Formula; Space group; System; Functional; Remark; Result; observed
PtSi; P213; -; PW91; -; volume 15 Å³ per atom; PtSi (Pnma): volume 14.95 Å³/atom (diffraction)
CuAu-type InMg; -; -2% biaxial strain in the (110) plane; GGA-PBE; -; "cell parameter a 3.257 angstrom; lattice constant c 4.343 angstrom; theoretical density 5.017 g/cm3; mean NN distance 3.133 angstrom; shortest Mg nearest-neighbour distance 3.133 angstrom; longest Mg bond length in the first coordination shell 3.257 angstrom"; unstrained InMg (NaBi type, P4/mmm): a = 3.25, c = 4.39 Å
TlSe-type InTlSe2; -; -; DFT-LDA; -; volume 26 Å³ per atom; volume 27.77 Å³/atom (diffraction)
KCuHgI4; P222; -; GGA-PBE; without LO-TO splitting; maximum zone-center phonon frequency (no LO-TO splitting) 125 1/cm; -
Ta3Zr2NbN3; Cm; -; GGA-PBEsol; -; density of states within about 0.2 eV of the Fermi energy 0.316 states/eV per atom; -
AlLaSc2O6; No. 146; -; PBE0; -; calculated bandgap 6.6 eV; -
Co2RuNi; Cmmm; -; revTPSS; -; "density of states within about 0.2 eV of the Fermi energy 1.326 states/eV per atom; average Fermi velocity 2.917 10⁵ m/s; spin polarization near the Fermi level -27.45 %; highest spin magnetic moment among all atomic sites 1.441 Bohr magnetons"; -
AgCs2SbI6; No. 123; -0.75% uniaxial strain along [110]; PBE+D3; -; volume 45 Å³ per atom; -
V2NiSi6; Immm; -; optB88-vdW; -; volume 14 Å³ per atom; -
4H-SiC; P63mc; +0.75% biaxial strain in the (0001) plane; HSE06@PBE; -; calculated smallest valence-to-conduction band gap at the same k-point 4.434 eV; unstrained SiC (cubic, F-43m): smallest direct gap 6.0 eV (300 K)
Sc2InAlN4; R3m; +1.5% biaxial strain in the (0001) plane; PET-MAD-S 1.6 (machine-learned potential); -; volume 11 Å³ per atom; -
Fe3Co2Pt; P4/mmm; -; GGA-PBEsol; -; net magnetization 1.9 Bohr magnetons per atom; -
Ga5AlN6; Cm; -; WC; doubtful: it includes the strain energy of another functional's geometry; ΔH_f -0.7 eV atom⁻¹; -
WSnO5; No. 6; -; PET-OMat-S (machine-learned potential); -; "Voigt–Reuss–Hill shear modulus 63.25 GPa; Hill-averaged Young's modulus 160.7 GPa"; -
purple plague (Al2Au); Fm-3m; -; EAM (force field); -; volume 20 Å³ per atom; volume 18.00 Å³/atom (diffraction)
δ-WC; -; -; GGA-PBE; without LO-TO splitting; maximum zone-center phonon frequency (no LO-TO splitting) 603 1/cm; -